First-principles data

* Cs₂ZrCl₄Br₂ (110) (C2/m), film 12.7 angstroms in thickness: HSE calculated direct band gap 4.554 eV
* PbCO2Cl (C2/m): HSE12s calculated direct band gap 4.632 eV
* LiNbO3-type magnesium metatitanate (11-20) (R3c), film 10.1 angstroms in thickness: LDA+U calculated direct band gap 3.160 eV; vs measured: bulk MgTiO3 (R-3): band gap 3.7 eV (298 K)
* ordered Mg₀.₇₅Zn₀.₂₅O (100) (Imm2), film 7.0 angstroms in thickness: HISS calculated direct band gap 4.628 eV
* Na4GaI5 (C2/m): MS1 calculated direct band gap 3.642 eV
* silver copper indium selenide (AgCuIn₂Se₄) (I-42m), (100) surface plane, film 14.8 angstroms in thickness: GGA-PBEsol calculated direct band gap 0.220 eV; vs measured: AgCuIn2Se4 (alloy, I-42d): band gap 1.09 eV (film, 300 K, optical transmission)
* Ca-Cd-Bi compound Ca₂CdBi₂ (Cmc2₁), (100) surface plane, film 9.5 angstroms in thickness: HSE calculated direct band gap 0.685 eV
* Mg2CdSe2Te (Cmc21), (100) surface, 13.0 Å film: HSE calculated direct band gap 3.089 eV
* CdInAsS (R3m), (11-20) surface, 8.5 Å film: EV93 calculated direct band gap 1.613 eV
* SrBe2N2 (I4/mcm), (100) surface, 8.4 Å film: HSE calculated direct band gap 2.599 eV
* NaAgIn2Te4 (I-42m), (100) surface, 16.0 Å film: HISS calculated direct band gap 1.247 eV
* SrZnO2 (Pnma), (100) surface, 14.5 Å film: HSE (remark: doubtful: the cells may differ in a second way, such as a distortion that only some of them made, so their differences needn't come from the stated change) calculated direct band gap 2.476 eV; vs measured: SrZnO2 (Pnma): band gap 3.95 eV (nanostructure, optical absorption edge)